Computed values

Hf3N4 in I-43d
functional: PBE0
calculated smallest direct gap: 3.689 eV
measured: Hf3N4 (cubic Th3P4 type, I-43d): band gap 1.8 eV (nearly direct; spectroscopy combined with theory, soft X-ray spectroscopy)

CSiO4 in C2
functional: PBEsol0
calculated smallest direct gap: 8.815 eV

TaSbO5 in Cmcm
functional: PBEsol
calculated smallest direct gap: 0.598 eV

NbKO3 in Amm2
functional: GW (G0W0 from PBE)
calculated smallest direct gap: 4.073 eV

wurtzite MgTe in P63mc, +1.5% (10-10) biaxial strain
functional: GW (G0W0 from PBE)
calculated smallest direct gap: 3.555 eV
measured: unstrained MgTe (β, wurtzite, P63mc): band gap 3.49 eV (direct)

wurtzite InN in P63mc
functional: mBJ
calculated smallest direct gap: 0.840 eV
measured: band gap 0.7 eV (photoluminescence)

InAlSc2N4 in Imma, at a pressure of 6 GPa
functional: PBE
calculated smallest direct gap: 0.946 eV

TlAlCdTe4 in I-4
functional: HSE06@PBE
calculated smallest direct gap: 1.168 eV

soda niter (NaNO3), at a pressure of 3 GPa
functional: PBE
calculated smallest direct gap: 3.312 eV

Hf4Sr2PbBaO12 in I4/mmm, +1% (001) biaxial strain
functional: PBEsol
calculated smallest direct gap: 3.683 eV

WSeS in P-6m2
functional: GFN1-xTB (tight binding)
calculated smallest direct gap: 1.795 eV
measured: WSeS (alloy, P63/mmc): optical gap 1.77 eV (1 layer, micro-photoluminescence peak)

cubic ZnTe
functional: rev-vdW-DF2
calculated smallest direct gap: 0.939 eV
measured: band gap 2.3 eV (zincblende)